First-principles data

We ran DFT-HSE06 on ordered ScTe0.5Se0.5 (space group #187) (remark: doubtful: it includes the strain energy of another functional's geometry) and found that its relative energy vs. the P63/mmc polymorph is 67.87 meV/atom. We ran PET-MAD-S 1.6 (machine-learned potential) on Mg4ZrAg intermetallic (space group #123) and found that its lowest zone-centre optic mode frequency (negative when imaginary) is 69.75 cm⁻¹. When SrAg2O2 (space group I41/amd) is calculated with LDA+U, the hole effective mass mh* harmonically averaged over directions is 0.425 m₀, the G_VRH is 22.90 GPa, the E_VRH is 63.16 GPa, the c11 is 109.6 GPa and the c12 is 42.56 GPa. We ran DFT-r2SCAN on kesterite CZTSe (-1% uniaxial strain along [001]) and found that its energy difference ΔE with respect to the unstrained lattice is 0.325 meV/atom and its applied uniaxial stress (σ > 0 for tension) is -0.449 GPa. As measured, Y2S3 (monoclinic, P21/m) has a band gap of 2.58 eV. When Y2S3 (space group Fddd) is calculated with DFT-HSE06, the computed E_gap is 2.64 eV. We ran DFT-r2SCAN on Ta3W2V intermetallic (space group #123) and found that its volume per atom is 16.5 Å³ per atom. We ran DFT-PBEsol on CsTlIn2I4 (space group P2/m) (-0.5% uniaxial strain along [010]) and found that its energy difference ΔE with respect to the unstrained lattice is 0.028 meV/atom and its applied uniaxial stress (σ > 0 for tension) is -0.041 GPa. We ran DFT-HSE06 on Li3Ti3Ir3SnSi2 (space group Imm2) (+0.75% biaxial strain in the (100) plane) and found that its distance from silicon to the furthest atom in its first coordination sphere is 2.627 Å and its ε⊥ (normal to the (100) plane) is -0.455 %. When Li2MgPbSe3S (space group #1) is calculated with DFT-PBEsol, the volume per atom is 25.1 Å³ per atom. We ran DFT-r2SCAN on Na2Fe2OTe2 (space group I4/mmm) and found that its theoretical density is 5.067 g cm⁻³, its average distance from each atom to its closest neighbor is 2.475 Å, its lattice parameter a is 4.248 Å, its lattice parameter c is 15.58 Å and its mean bond length between the Te site and its 9 nearest neighbours is 3.008 Å. When BaSrCa2Sn2 intermetallic (space group #31) is calculated with DFT-PBEsol, the bulk modulus is 31 GPa. We ran PET-OMat-S (machine-learned potential) on YCo4Ga intermetallic (space group #216) (-2% uniaxial strain along [001]) (remark: without LO-TO splitting) and found that its highest optical phonon frequency at Γ is 300 cm⁻¹. When C11b Zr2Pd (+4.5% shear strain between [110] and [001]) is calculated with DFT-r2SCAN, the computed E_gap is 0.00 eV. When RbLaSSe (space group #160) is calculated with DFT-PBEsol, the static relative permittivity is 12.6. We ran SevenNet-0 (machine-learned potential) on Ni2AuGa intermetallic (space group #123) and found that its bulk modulus is 149 GPa. When bromine monochloride (BrCl) (space group #63) (+1% biaxial strain in the (100) plane, other dimensions held) is calculated with r2SCAN+D3(BJ) (remark: doubtful: it relaxed to a cell whose proportions differ from the given one's by over 8%; without LO-TO splitting), the highest optical phonon frequency at Γ is 278 cm⁻¹. We ran DFT-HSE06 on the gadolinium scandium oxide Gd3ScO (space group #221) (-2.4% biaxial strain in the (001) plane) (remark: not the ground state) and found that its computed E_gap is 0.00 eV. When the magnesium platinum germanide Mg3Pt3Ge (space group #166) is calculated with DFT-HSE06, the heat of formation is -0.73 eV atom⁻¹. When NbGeAs (space group #129) is calculated with DFT-r2SCAN, the lattice parameter a is 3.586 Å, the lattice parameter c is 7.947 Å, the theoretical density is 7.815 g cm⁻³ and the average distance from each atom to its closest neighbor is 2.668 Å. We ran DFT (LDA) on the barium silver vanadium sulfide BaAg2VS4 (space group #23) and found that its magnetization M is 0.13 μ_B/atom. When RbO2Cl (space group #63) (+1% biaxial strain in the (001) plane) is calculated with SevenNet-0 (machine-learned potential) (remark: doubtful: it relaxed to a cell whose proportions differ from the given one's by over 8%), the volume per atom is 22.6 Å³ per atom. When NiAs-type scandium monotelluride (+1% biaxial strain in the (11-20) plane) is calculated with DFT-HSE06, the volume per atom is 25.6 Å³ per atom. In the lab, CoB (Pnma) shows a volume of 7.86 Å³/atom (diffraction). When CoB (space group Pnma) is calculated with DFT-HSE06, the volume per atom is 7.4 Å³ per atom. Measurements on SrTa2O6 (orthorhombic, Pnma) find a band gap of 4.4 eV. We ran DFT-HSE06 on strontium metatantalate (SrTa2O6) (space group #162) and found that its computed E_gap is 5.53 eV. When ordered Cd0.75Hg0.25O (space group #221) is calculated with DFT-r2SCAN, the theoretical density is 9.340 g cm⁻³, the average distance from each atom to its closest neighbor is 2.374 Å, the lattice parameter a is 4.748 Å, the average distance from Cd to its 6 nearest neighbors is 2.374 Å and the average distance from Hg to its 6 nearest neighbors is 2.374 Å. We ran DFT-r2SCAN on the yttrium copper sulfide YCuS2 (space group #10) and found that its static relative permittivity is 14.0. When the thallium vanadium fluoride TlVF6 (space group #166) is calculated with DFT-HSE06 (remark: without LO-TO splitting), the highest optical phonon frequency at Γ is 685 cm⁻¹. We ran PET-MAD-S 1.6 (machine-learned potential) on the molybdenum tungsten boride MoWB (space group #63) and found that its bulk modulus is 234 GPa. We ran DFT-HSE06 on the magnesium beryllium zinc sulfide MgBe2ZnS4 (space group #111) (+2% biaxial strain in the (001) plane) and found that its computed Eg^dir is 4.202 eV, its energy difference ΔE with respect to the unstrained lattice is 4.787 meV/atom and its mean in-plane stress σ∥ (positive = tensile) is 2.130 GPa. We ran rVV10 on ordered GeS1.5Te0.5 (space group #156) and found that its heat of formation is -0.19 eV atom⁻¹. When AgAuGe2Se2S4 (space group #8) is calculated with r2SCAN+D3(BJ), the bulk modulus is 24 GPa. Experimentally, PtSn2 (Fm-3m) has a volume of 22.25 Å³/atom (diffraction). We ran DFT-r2SCAN on PtSn2 intermetallic (space group #58) and found that its volume per atom is 23.3 Å³ per atom.